As2TeS2 in C2/m / DFT-HSE06 / calculated minimum direct energy gap: 1.55 eV
SrBiO2Cl in Cmcm, #63 / DFT-HSE06 / calculated minimum direct energy gap: 4.60 eV [experiment: band gap 3.5 eV (powder)]
orthorhombic cesium calcium iodide in Pnma, #62 / DFT-HSE06 / calculated minimum direct energy gap: 4.68 eV
Ag2HgGeSe4 in P1, #1 / DFT-HSE06 / calculated minimum direct energy gap: 1.18 eV / calculated band gap with SOC: 1.11 eV
lithium magnesium germanate in Pc, #7 / DFT-HSE06 / calculated minimum direct energy gap: 5.90 eV / calculated band gap with SOC: 5.90 eV [experiment: Li2MgGeO4 (orthorhombic Pmn2_1, Pmn21): band gap 5.47 eV (powder, 300 K, diffuse reflectance spectroscopy)]
Mg2AsN3 in Cmc21, #36 / DFT-HSE06 / calculated minimum direct energy gap: 4.22 eV / calculated band gap with SOC: 4.10 eV
HgCd3Se4 in P-43m, #215 / DFT-HSE06 / calculated minimum direct energy gap: 1.06 eV / calculated band gap with SOC: 0.93 eV
AlSiS in Cmcm, #63 / DFT-HSE06 / calculated minimum direct energy gap: 1.33 eV
Mg2RuO4 in P4122, #91 / DFT-r2SCAN / calculated minimum direct energy gap: 0.57 eV / calculated band gap with SOC: 0.46 eV
AgCu2PSe4 in I-42m, #121 / DFT-HSE06 / calculated minimum direct energy gap: 1.25 eV
CaMo2O4 in I-4m2, #119 / DFT-HSE06 / calculated minimum direct energy gap: 2.27 eV / calculated density: 5.83 g/cm³ / energy relative to the most stable decomposition products: 131 meV/atom
cubic indium phosphide in F-43m, #216 / DFT-HSE06 / calculated minimum direct energy gap: 1.36 eV [experiment: band gap 1.35 eV (sphalerite, at Γ)]
MnPd3O8 in R-3m, #166 / DFT-HSE06 / calculated minimum direct energy gap: 3.11 eV
BaSF in Cmce / DFT-HSE06 / calculated minimum direct energy gap: 3.37 eV [experiment: BaSF (C2/m): band gap 2.7 eV (optical reflectance)]
RbYMnWO6 in P21, #4 / DFT-HSE06 / calculated minimum direct energy gap: 3.40 eV
B3 beryllium sulfide / DFT-HSE06 / calculated minimum direct energy gap: 6.80 eV
KLiF2 in P4/nmm, #129 / DFT-HSE06 / calculated minimum direct energy gap: 9.14 eV
Cs2RbAu3As2 in R-3m, #166 / DFT-HSE06 / calculated minimum direct energy gap: 2.01 eV / calculated band gap with SOC: 1.74 eV
barium metatantalate in Pbam, #55 / DFT-HSE06 / calculated minimum direct energy gap: 5.11 eV / calculated density: 7.92 g/cm³ / energy relative to the most stable decomposition products: 7 meV/atom [experiment: BaTa2O6 (hexagonal, P6/mmm): density 7.65 g/cm³ (experimental density); BaTa2O6 (tetragonal, P4/mbm): band gap 3.8 eV]
HgZn3Se4 in Pmn21, #31 / DFT-HSE06 / calculated minimum direct energy gap: 1.61 eV / calculated band gap with SOC: 1.48 eV / calculated density: 6.01 g/cm³ / energy relative to the most stable decomposition products: 10 meV/atom
Y2CuGe4O12 in P-1, #2 / DFT-HSE06 / calculated minimum direct energy gap: 4.54 eV / calculated density: 4.75 g/cm³ / energy relative to the most stable decomposition products: 0 meV/atom
BaSrCaMoO6 in F-43m, #216 / DFT-HSE06 / calculated minimum direct energy gap: 3.50 eV
Cu6Hg3As4S12 in R3, #146 / DFT-HSE06 / calculated minimum direct energy gap: 1.30 eV / calculated density: 5.33 g/cm³ / energy relative to the most stable decomposition products: -5 meV/atom [experiment: density 5.5 g/cm³ (aktashite)]
Ba2Sc2O5 in Pbam, #55 / DFT-HSE06 / calculated minimum direct energy gap: 4.32 eV
CuPN2 in I-42d / DFT-HSE06 / calculated minimum direct energy gap: 3.64 eV
Sr3Al2O6 in I4/mmm / DFT-HSE06 / calculated minimum direct energy gap: 3.87 eV / calculated band gap with SOC: 3.65 eV [experiment: Sr3Al2O6 (Pa-3): band gap 6.3 eV]
Sr3Al3N5 in P-1, #2 / DFT-HSE06 / calculated minimum direct energy gap: 3.55 eV
Ho2V2O7 pyrochlore / r2SCAN+U+rVV10 (remark: 4f levels left out) / calculated minimum direct energy gap: 0.75 eV
SiSeS in Ima2, #46 / DFT-HSE06 / calculated minimum direct energy gap: 3.48 eV
LiTb2RuO6 in P21/c, #14 / DFT-HSE06 (remark: 4f levels left out) / calculated minimum direct energy gap: 2.67 eV / calculated band gap with SOC: 2.53 eV
bismuth scandate in R3c, #161 / DFT-HSE06 / calculated minimum direct energy gap: 4.30 eV
barium dititanate in Pnma, #62 / DFT-HSE06 / calculated minimum direct energy gap: 4.74 eV / calculated band gap with SOC: 4.53 eV [experiment: BaTi2O5 (C2): band gap 3.4 eV (single crystal, optical absorption edge)]